Calculated properties

formula & space group & case & functional & remark & result & experimental value \\
\hline
tetragonal ordered Al$_{0.5}$In$_{0.5}$N & P$\bar{4}$m2 & +3% uniaxial strain along [100] & r2SCANh & - & calculated smallest direct gap 2.074 eV & Al0.5In0.5N (alloy, wurtzite, P63mc): optical gap = 2.56 eV (film, sputtered on sapphire, degenerate n-type 10^20-10^21 cm-3, Burstein-Moss shifted) \\
monoclinic SrBi$_2$O$_4$ & C2/m & +1.5% biaxial strain in the (100) plane, other dimensions held & HSE06+D3(BJ) & - & calculated smallest direct gap 3.829 eV; energy relative to the unstrained cell 2.599 meV/atom; mean in-plane stress, positive in tension 1.554 GPa & - \\
orthorhombic InSbS$_3$ & Cmc2$_1$ & +2.4% uniaxial strain along [010], other dimensions held & r2SCAN+D3(BJ) & - & calculated smallest direct gap 1.425 eV & - \\
trigonal AlBP$_2$ & P3m1 & at 1.5 GPa & HSE12 & - & calculated smallest direct gap 2.457 eV & - \\
cubic Ba$_2$ZrGeO$_6$ & Fm$\bar{3}$m & on the lattice of Ba2ZrSnO6 & DFT-r2SCAN & - & calculated smallest direct gap 3.502 eV & - \\
tetragonal Ba$_2$SiO$_4$ & I4/mmm & - & DFT-PBEsol & - & calculated smallest direct gap 3.219 eV & - \\
trigonal AgAlSe$_2$ & P3m1 & -0.75% uniaxial strain along [1-100] & PBEsol+D3(BJ) & - & calculated smallest direct gap 1.078 eV & unstrained AgAlSe2 (chalcopyrite, I-42d): band gap = 2.55 eV \\
rhombohedral Ba$_2$BiNbO$_6$ & R$\bar{3}$ & - & MN15 & - & calculated smallest direct gap 4.935 eV & Ba2BiNbO6 (double perovskite, R-3): smallest direct gap = 3.24 eV (film, UV-vis transmission and reflection) \\
tetragonal SrPbWMoO$_8$ & I$\bar{4}$ & on the lattice of BaSrWMoO8 & DFT-HSE06 & - & calculated smallest direct gap 4.976 eV & - \\
monoclinic ordered Rb$_{0.25}$K$_{0.5}$Na$_{0.25}$Br & P2/m & -1.5% biaxial strain in the (001) plane & HSE03 & - & calculated smallest direct gap 5.114 eV & - \\
HfTiSn2C4 & P3m1 & -3% biaxial strain in the (11-20) plane, other dimensions held & DD-RSH-CAM+SOC & - & calculated smallest direct gap 2.051 eV & - \\
Al2B3N5 & R3m & - & GW (G₀W₀@PBEsol) & - & calculated smallest direct gap 5.162 eV & - \\
stannite Cu2CdSnS4 & I-42m & +1.2% uniaxial strain along [001] & DFT-HSE06 & - & calculated smallest direct gap 1.216 eV; energy relative to the unstrained cell 0.420 meV/atom; uniaxial stress, positive in tension 0.531 GPa & unstrained Cu2CdSnS4 (I-42m): band gap = 1.45 eV \\
orthorhombic LaAuSe$_2$ & Pnnm & -1.5% biaxial strain in the (010) plane & DFT-HSE06 & - & calculated smallest direct gap 2.304 eV; energy relative to the unstrained cell 1.516 meV/atom; mean in-plane stress, positive in tension -0.566 GPa & - \\
monoclinic K$_2$MgZrS$_4$ & P2/m & - & DFT-HSE06 & - & calculated smallest direct gap 2.135 eV & - \\
rhombohedral Sr$_2$TeBr$_2$ & R$\bar{3}$m & +2.25% uniaxial strain along [0001], other dimensions held & HSE06+D3 & - & calculated smallest direct gap 3.995 eV; energy relative to the unstrained cell 0.648 meV/atom; uniaxial stress, positive in tension 0.294 GPa & - \\
In4Se3S & R3m & at 0.5 GPa & HLE17 & - & calculated smallest direct gap 0.957 eV & - \\
Ga2SiSe & I-42d & +0.5% biaxial strain in the (100) plane & r2SCAN0 & - & calculated smallest direct gap 2.656 eV & - \\
tetragonal Al$_4$NAs$_2$Sb & I$\bar{4}$ & - & DFT-HSE06 & - & calculated smallest direct gap 0.834 eV & - \\
monoclinic Mg$_4$CdZnO$_6$ & C2/m & - & DFT-HSE06 & - & calculated smallest direct gap 4.242 eV & - \\
tetragonal AlB$_2$P$_2$As & I$\bar{4}$m2 & - & evGW0@r2SCAN & - & calculated smallest direct gap 1.676 eV & - \\
tetragonal Ag$_2$CdSiSe$_4$ & I$\bar{4}$2m & +1% uniaxial strain along [001] & B3LYP+SOC & - & calculated smallest direct gap 1.485 eV; energy relative to the unstrained cell 0.288 meV/atom; uniaxial stress, positive in tension 0.337 GPa & - \\
CdHg2Zn2S5 & Imm2 & on the lattice of CdHg2Zn2Se5 & DFT-HSE06 & - & calculated smallest direct gap 1.135 eV & - \\
rhombohedral ordered In$_{0.2}$Al$_{0.8}$As$_{0.2}$Sb$_{0.8}$ & R3m & - & DFT-HSE06 & - & calculated smallest direct gap 1.118 eV; hole mass (harmonic mean over directions) 0.184 m_e & - \\
rhombohedral Ga$_2$CO & R$\bar{3}$m & on the lattice of Al2CO & DFT-HSE06 & - & calculated smallest direct gap 0.670 eV & - \\
cubic Rb$_2$SCl$_6$ & Fm$\bar{3}$m & +0.5% uniaxial strain along [111] & DFT-HSE06 & - & calculated smallest direct gap 3.089 eV & - \\
trigonal TiPt$_2$O$_6$ & P$\bar{3}$1m & - & DFT-HSE06 & - & calculated smallest direct gap 2.375 eV & - \\
orthorhombic Ga$_3$NP$_2$ & Imm2 & - & HLE17 & - & calculated smallest direct gap 0.792 eV & - \\
orthorhombic Sn$_6$SSe$_3$Te$_2$ & Pmm2 & on the lattice of Pb6SSe3Te2 & DFT-r2SCAN & doubtful: the gap is so narrow that the bands may be crossed or inverted & calculated smallest direct gap 0.049 eV & - \\
trigonal YAlP$_2$ & P3m1 & - & HSE06@PBE & - & calculated smallest direct gap 2.459 eV & - \\
tetragonal LaZrTaO$_6$ & P4$_2$nm & - & r2SCAN+rVV10 & - & calculated smallest direct gap 3.682 eV & - \\
orthorhombic Mg$_2$ZnSSe$_2$ & Cmc2$_1$ & - & DFT-HSE06 & - & calculated smallest direct gap 3.552 eV & - \\